Computed values

Measurements on Mo2SeS3 (alloy, P63/mmc) find an optical gap of 1.79 eV (1 layer, photoluminescence). When Mo2SeS3 in No. 187 is calculated with DFT-HSE06, the computed minimum direct band gap is 1.25 eV and the computed fundamental gap including spin–orbit effects is 1.12 eV.
When LaAsO3 in No. 11 is calculated with DFT-HSE06, the computed minimum direct band gap is 3.98 eV.
When MgIn2Se4 in No. 166 is calculated with r2SCAN+rVV10, the computed minimum direct band gap is 0.85 eV.
We ran r2SCANh on MnAuO2 in C2/m and found that its computed minimum direct band gap is 1.88 eV and its density is 9.41 g/cm³.
Experimentally, Ga2S3 (Cc) has a band gap of 3.2 eV and a band gap of 2.8 eV. We ran DFT-HSE06 on alpha′-Ga2S3 in No. 9 and found that its computed minimum direct band gap is 3.12 eV and its computed fundamental gap including spin–orbit effects is 3.11 eV.
When SiSe2 in No. 14 is calculated with DFT-HSE06, the computed minimum direct band gap is 3.14 eV.
We ran DFT-HSE06 on BaTe2F10 in C2/c and found that its computed minimum direct band gap is 6.74 eV.
We ran DFT-HSE06 on Sr2ErBiO6 in No. 14 (remark: 4f levels left out) and found that its computed minimum direct band gap is 4.20 eV and its computed fundamental gap including spin–orbit effects is 3.98 eV.
When MgCrO4 in Cmcm is calculated with DFT-HSE06, the computed minimum direct band gap is 3.87 eV.
When Ba3P4 in No. 43 is calculated with DFT-HSE06, the computed minimum direct band gap is 1.09 eV and the computed fundamental gap including spin–orbit effects is 1.10 eV.
When SiSeS in No. 14 is calculated with DFT-HSE06, the computed minimum direct band gap is 3.69 eV.
When HgGa2Se2 in R-3m is calculated with DFT-HSE06, the computed minimum direct band gap is 1.72 eV.
We ran DFT-HSE06 on Mg2CdWO6 in No. 146 and found that its computed minimum direct band gap is 4.38 eV.
We ran DFT-HSE06 on CaTi2SnO6 in No. 31 and found that its computed minimum direct band gap is 2.17 eV, its density is 4.89 g/cm³ and its decomposition energy (negative if stable) is 111 meV/atom.
When hexagonal antiperovskite Ba3SbN in No. 194 is calculated with DFT-HSE06, the computed minimum direct band gap is 1.43 eV.
When InGaTe3 in No. 9 is calculated with DFT-HSE06, the computed minimum direct band gap is 1.41 eV and the computed fundamental gap including spin–orbit effects is 1.20 eV.